Hf3Pd4Si4 (Immm), Ge substituting for Si (next to 6 Hf, 2 Pd and 1 Si), 25% Ge
functional: LDA (VWN)
density of states within about 0.4 eV of the Fermi energy: 0.336 states/eV per atom

Heusler SnCuRh2 (Fm-3m, cubic)
functional: PBEsol
V/N: 14.4 Å³ per atom
observed: volume 14.51 Å³/atom (diffraction)

AlAu6Pd2(110) surface (C2/m, monoclinic), slab thickness = 8.7 Å
functional: HSE06
workfunction: 4.72 eV

Pd5CrP (P4/mmm, tetragonal), neutral phosphorus-on-chromium antisite defect, 28-atom cell, μi = μi(pure element)
functional: LDA
ΔEf: -0.50 eV

Ti7HfC2N2 (Pmm2, orthorhombic), neutral titanium vacancy (site 2 of 5), 36-atom cell, μi = μi(pure element)
functional: rMS-RPBEl
remark: doubtful: it includes the strain energy of another functional's geometry
ΔEf: 3.91 eV

In3NiPt2La3(10-10) surface (P-62m, hexagonal), slab thickness = 6.6 Å
functional: PBEsol
surface energy per unit area: 1.22 J/m2

Ga4Ir5Nb(110) surface (P4/mmm, tetragonal), slab thickness = 8.3 Å
functional: SOGGA
remark: doubtful: it includes the strain energy of another functional's geometry
surface energy per unit area: 2.24 J/m2

Ga7Ag (Fm-3m, cubic), neutral hydrogen interstitial, 32 atoms per supercell
functional: r2SCAN
remark: doubtful
density of states within about 0.4 eV of the Fermi energy: 0.354 states/eV per atom